First-principles data

CdZn3Te4 (space group Cm)
functional: LAK
calculated smallest direct gap: 1.822 eV

cuprite-type argentous oxide
functional: GGA-PBEsol
remark: doubtful
elastic constant C11: 86.45 GPa
elastic constant C12: 87.07 GPa
elastic constant C44: -4.22 GPa

SnCuO₂ (tin copper oxide) (space group P4mm, #99), at the lattice parameters of SnCdO₂
functional: r2SCAN+D3(BJ)
mean Fermi velocity: 3.522 10⁵ m/s

In1 Ni2 O6 Sb1 (space group R3, #146)
functional: GGA-PBE
largest spin moment on one atom: 1.442 μB
measured: ordered moment 1.89 μB (for Ni, at 1.7 K, by neutron diffraction, on a powder)

MnCoB2 (space group Pmn21), +1% uniaxial strain along [100]
functional: r²SCAN
magnetic moment: 0.54 μB per atom
measured: unstrained Co0.5Mn0.5B (alloy, Pnma): saturation moment per atom 0.4245 μB (VSM)

WZrSe₄ (tungsten zirconium selenide) (space group P3m1, #156)
functional: DFT-LDA
density of states within about 0.2 eV of the Fermi level: 0.350 states/eV per atom

ordered AlSe₀.₅S₀.₅, two-dimensional (2D) nanosheet
functional: r2SCAN+D3(BJ)
calculated smallest direct gap: 2.366 eV

carbon (space group Fd-3m, #227)
functional: HSE
calculated band gap: 5.78 eV
measured: band gap 5.47 eV (diamond, undoped)